- CsIBr2 (cesium dibromoiodide) [No. 194]: SCAN conduction-band effective mass 1.23 mₑ
- In2BSb3 [No. 156]: SG4 B_0 51 GPa
- BaNi2P2 [No. 139], +1.2% biaxial strain in the (001) plane: HSE12 lowest optical-branch frequency at the BZ center (negative for an imaginary mode) -75.57 cm-1
- Zr2TaN3 [No. 71]: r2SCAN-L calculated band-gap energy 0.00 eV
- Ru5Ge [No. 10], +2% uniaxial strain along [010]: DFT-HSE06 electronic DOS in a window of about ±0.2 eV centered on the Fermi energy 0.710 states/eV per atom, E_strain 4.460 meV atom⁻¹, uniaxial stress (tension positive) 5.557 GPa
- Zr3Te [Pm-3n]: DFT (LDA) calculated band-gap energy 0.00 eV
- InGa2AlSb4 [No. 160]: DFT-PBEsol calculated band-gap energy 0.00 eV
- Zr2TiVAs2 [No. 71]: PBEsol+DMFT max. long-lived d moment (PM state) 0.255 μ_B, max. instantaneous d moment 1.845 μ_B, mass enhancement factor 1.190
- MoCo [No. 123], +2% biaxial strain in the (001) plane: DFT (LDA) (remark: without LO-TO splitting) ω_max(Γ) 232 cm-1
- Ga2SiTe [No. 122]: TPSSh calculated minimum vertical band gap 1.537 eV
- InZrAg [No. 194], on the lattice of MgZrAg: DFT-PBEsol room-temperature resistivity 31.8 uOhm cm
- CsBr3 (cesium tribromide) [No. 166]: r2SCAN+rVV10+SOC heat of formation -1.33 eV per atom; vs experimental value: CsBr3 (Pnma): formation enthalpy = -432.6 kJ/mol (298.15 K, National Bureau of Standards evaluation of measurements)
- Sr2GaBiO6 [No. 12], on the lattice of Sr2AuBiO6: DFT-r2SCAN mean NN distance 2.075 Å, mean bond length between the Ga site and its 4 nearest neighbours 1.901 Å
- PbTi2SnO6 [No. 38], +2.4% biaxial strain in the (001) plane: DFT (LDA) (remark: doubtful: it relaxed to a cell whose proportions differ from the given one's by over 8%) mean atomic volume 12.2 Å³ per atom
- Ca4NAsTe [No. 63]: DFT-r2SCAN conduction-band effective mass 0.34 mₑ
- Sc7InN8 [No. 139]: TASK calculated band-gap energy 1.06 eV